DFT results

Crystal, Symmetry, Case, Functional, Remark, Result, measured
MoPt2, Immm, -, HISS, -, volume per atom 14.8 Å³ per atom, volume 14.77 Å³/atom (diffraction)
antiperovskite Sr3SnO, -, -1.6% uniaxial deformation along [001], HSE06, -, volume per atom 26.9 Å³ per atom, -
HgBe4SSe4, R3m, -, r2SCAN+rVV10, -, volume per atom 18.5 Å³ per atom, -
MgZn5, P-62m, -, HISS, doubtful, electronic DOS in a window of about ±0.2 eV centered on the Fermi energy 0.244 states/eV per atom, -